Computed values

With GGA-PBE, we obtain for Ce$_2$PdIn$_8$ (P4/mmm) a volume of 25.2 Å³/atom.
Calculations on CoPdO$_4$ (Fdd2) with r²SCAN yield a volume of 9.4 Å³/atom.
With r²SCAN, we obtain for YCo5 (P6/mmm) a volume of 13.8 Å³/atom. In experiments on it, the volume is 14.02 Å³/atom (diffraction).
With r2SCAN+D4, we obtain for As$_8$S$_{16}$ (P4) a volume of 35.9 Å³/atom.